First-principles data

Q: What does DD-PBE0 give for AuLaTe2 [C2/m]?
A: The calculated energy band gap is 1.0 eV.

Task: estimate the r2SCAN+SOC result for AlNiCuHf [P6_3mc].
Answer: calculated energy band gap 0.0 eV

Task: estimate the mBJ result for GaAl3N4 [P3m1].
Answer: calculated energy band gap 4.4 eV
When GaAl3N4 (alloy, P63mc) is measured, the band gap is 5.2 eV (film, doped, 295 K, photoluminescence).

Task: estimate the GGA-PBEsol result for ordered Mg0.5Cd0.25Hg0.25Te [P3m1] ((0001) plane strained biaxially by +1%).
Answer: calculated energy band gap 0.5 eV

Q: What does SCAN give for AlZnCuSc [F-43m]?
A: The calculated energy band gap is 0.0 eV.

Q: What does SOGGA give for rutile GeO2 [P4_2/mnm]?
A: The calculated energy band gap is 1.6 eV.
In experiments on GeO2 (P42/mnm), the optical gap is 5.35 eV (rutile, direct-allowed transition).

Q: What does r2SCAN+D4 give for NaCuGaBO4 [I-4]?
A: The calculated energy band gap is 0.7 eV.

Task: estimate the rVV10 result for ZrSe2 [P6_3mc].
Answer: calculated energy band gap 0.4 eV
Experiment gives ZrSe2 (1T, P-3m1) a band gap of 1.2 eV.

Task: estimate the PBEsol+SOC result for GaAl2N3 [Immm] (at 4 GPa).
Answer: calculated energy band gap 2.8 eV
As measured, GaAl2N3 (alloy, P63mc) has a band gap of 4.87 eV (film, optical transmittance and reflectance).

Q: What does GGA-PBEsol give for Ga2Mg [R-3m]?
A: The calculated energy band gap is 0.0 eV.

Q: What does r2SCAN+D3(BJ)-ATM give for scheelite VScO4 (+2% (110) biaxial strain, out-of-plane dimension fixed)?
A: The calculated energy band gap is 2.7 eV.
Experiment gives unstrained VScO4 (I41/amd) an optical gap of 3.49 eV (77 K, lowest band of the luminescence excitation spectrum).

Task: estimate the HSE result for AlCuLaSi2 [I-4m2].
Answer: calculated energy band gap 0.0 eV

Task: estimate the HISS result for ordered Ba1.5Sr0.5MgS3 [Cm].
Answer: calculated energy band gap 3.5 eV

Q: What does HSE give for CuAgRuTa [Pmmm]?
A: The calculated energy band gap is 0.0 eV.

Q: What does HSE give for ordered In0.6Al0.4P [I-4m2]?
A: The calculated energy band gap is 2.0 eV.
Experiment gives In0.6Al0.4P (alloy, P63mc) a band gap of 2.23 eV (nanostructure, 300 K, photoluminescence).

Task: estimate the BEEF-vdW result for face-centered cubic Pb.
Answer: calculated energy band gap 0.0 eV
When it is measured, the band gap is 0 eV (a metal, no gap).

Q: What does HSE give for rutile SnO2 [P4_2/mnm] (+1.5% (100) biaxial strain, out-of-plane dimension fixed)?
A: The calculated energy band gap is 2.4 eV.
In the lab, SnO2 (P42/mnm) shows a band gap of 3.5 eV (n-type electrode).

Q: What does r2SCAN+SOC give for ordered CaIn0.5Ga0.5N [P4mm] (at p = 9 GPa)?
A: The calculated energy band gap is 0.0 eV.

Q: What does r2SCAN+SOC give for PtAl3 [Pm-3m]?
A: The calculated energy band gap is 0.0 eV.

Q: What does GGA-PBEsol give for Sn2CuAuPt4 [Amm2] (using the Ni4AuCuSn2 cell parameters)?
A: The calculated energy band gap is 0.0 eV.

Q: What does HSE give for InKRb2I4 [P2/m]?
A: The calculated energy band gap is 3.7 eV.

Q: What does HSE give for HfMg2O4 [Fd-3m] (at p = 8 GPa)?
A: The calculated energy band gap is 6.3 eV.

Q: What does HSE give for B6N5P [Pmm2]?
A: The calculated energy band gap is 1.3 eV.

Task: estimate the HSE06+D3(BJ) result for Pt2ZrS5Se [P3m1] (using the TiPt2S5Se cell parameters).
Answer: calculated energy band gap 0.2 eV